DFT results

crystal  symmetry  case  method  remark  result  measured
Bi2 Ge3 Te6  R3m  at p = 6 GPa  rVV10  -  atomic volume 28.4 Å^3/atom  Bi2 Ge3 Te6 (R3m) at ambient pressure: volume 28.37 Å³/atom (diffraction)
AgC4N3  Ima2  -  rev-vdW-DF2  doubtful  electron effective mass 4.03 m₀  -
Ba1 Cu1 F2 O2 Sr1  Cmcm  -  LDA+U  -  density of states N(E) averaged over approximately E$_F$ ± 0.4 eV 0.154 states/eV per atom  -
Mg3Cd2ZnTe6  P3m1  -  GGA-PBEsol  -  bulk modulus B 39 GPa  -
Hf2 Ni1 Sb1 Ti4  Pm  under biaxial strain of +0.8% in the (100) plane  CHGNet 0.3.0 (machine-learned potential)  -  E(ε) − E(0) 1.507 meV per atom; average in-plane stress (tensile positive) 1.700 GPa  -
Cu12 Ni1 Pt1  P$\bar{1}$  -  HSE06 hybrid DFT  -  density of states N(E) averaged over approximately E$_F$ ± 0.4 eV 0.270 states/eV per atom  -
magnesium aluminate  Cmce  -  r2SCAN meta-GGA  -  electron effective mass 0.38 m₀  -
As2 Ca1 Cu2 Sr1  P$\bar{3}$m1  -1.5% strain applied along the [0001] axis  HSE06 hybrid DFT  -  calculated direct gap E$_g$,dir 1.150 eV  -
Cd1 Pb2 S5 Sn2  R$\bar{3}$m  under biaxial strain of -0.5% in the (0001) plane  GGA-PBEsol  -  E(ε) − E(0) 0.466 meV per atom; average in-plane stress (tensile positive) -0.453 GPa  -
As1 B2 In2 N3  P3m1  -  OFR2  doubtful  density of states N(E) averaged over approximately E$_F$ ± 0.2 eV 0.421 states/eV per atom  -
Al1 Lu2 O6 Sc1  C2/m  -  SevenNet-0+D3(BJ) (machine-learned potential)  -  atomic volume 11.0 Å^3/atom  -
Ag2 Cu2 Eu1 Ge4 Na1  C222  -  SevenNet-0 (machine-learned potential)  without LO-TO splitting  ω$_{max}$(Γ) 225 cm⁻¹  -
Ge1 Ni1 Pt1 Si1  Pm  -  GGA-PBEsol  -  ΔE$_f$ -0.55 eV atom⁻¹  -
Ge1 Nb1 Ru1  P$\bar{6}$m2  -  HSE06 hybrid DFT  -  atomic volume 15.1 Å^3/atom  -
Pb2Sn2MgS5  R3m  at 4 GPa  r2SCAN meta-GGA  -  lattice parameter along the a axis 3.977 Å; c 49.66 Å; calculated density 6.125 g/cm3; mean distance to the closest neighbouring atom 2.792 Å; minimum first-shell distance around S 2.645 Å; distance from S to its farthest first-shell neighbor 2.943 Å  -
NpAlGa  P3m1  -  PET-OMat-S (machine-learned potential)  -  polycrystalline shear modulus in the Voigt-Reuss-Hill approximation 44.38 GPa; polycrystalline Young's modulus (Hill) 112.7 GPa; highest Γ-point phonon frequency of the simulation cell 287.3 cm⁻¹; relative energy taking the P6/mmm atomic ordering with 20% unlike-species pairs as zero -2.985 meV per atom; Poisson's ratio ν$_H$ in the Hill approximation 0.270; longitudinal acoustic velocity (polycrystalline average) 3.800 km/s  -
Ru3 Si2 Y1  P6/mmm  under biaxial strain of +2% in the (10$\bar{1}$0) plane  GGA-PBEsol  -  atomic volume 16.0 Å^3/atom  -
Fe5Pt4Pd  Pmmm  at 12 GPa  GGA-PBEsol  -  distance from Fe to its farthest first-shell neighbor 2.652 Å; relative change in volume ΔV/V$_0$ -4.563 %  -
ilmenite-type MgGeO3  R-3  -0.5% uniaxial strain along [0001]  r2SCAN meta-GGA  -  electron effective mass 0.36 m₀  -
Ge2 Sb1 Sc1 Te5  P3m1  biaxially strained by +2% in the (0001) plane, cell otherwise fixed  r2SCAN+rVV10  -  E(ε) − E(0) 7.371 meV per atom; average in-plane stress (tensile positive) 2.002 GPa  -
Ga2 Hf2 O7  C2/m  -  r2SCAN meta-GGA  -  calculated direct gap E$_g$,dir 3.334 eV  -
Al2 Ba1 Hf2 O8  P$\bar{3}$  fixed BaAl$_2$Ti$_2$O$_8$ cell  GW (G0W0@PBEsol)  -  calculated direct gap E$_g$,dir 6.340 eV  -
Ga1 Ge1 In2 Zn2  P$\bar{1}$  P$\bar{1}$ ordered phase, 67% dissimilar pairs  r2SCAN meta-GGA  -  ΔE$_f$ 0.11 eV atom⁻¹  -
karelianite (vanadium(III) oxide)  -  biaxially strained by +1% in the (11$\bar{2}$0) plane, cell otherwise fixed  GGA-PBEsol  -  net magnetic moment μ 0.44 Bohr magnetons per atom  -